In the lab, GaAlO3 (alloy, R-3c) shows a band gap of 6.45 eV (film, XPS energy-loss onset). beta-GaAlO3 was studied in HSE06, where its calculated lowest direct bandgap equals 5.62 eV.

monoclinic cesium tungsten oxide Cs2WO4 in C2/m was studied in HSE06, where its calculated lowest direct bandgap equals 6.55 eV.

rhombohedral Sn4GeTe4Se in R3m was studied in HSE06, where its calculated lowest direct bandgap equals 0.58 eV and its calculated band gap with SOC equals 0.25 eV.

perovskite CaMoO3 was studied in HSE06, where its calculated lowest direct bandgap equals 1.28 eV.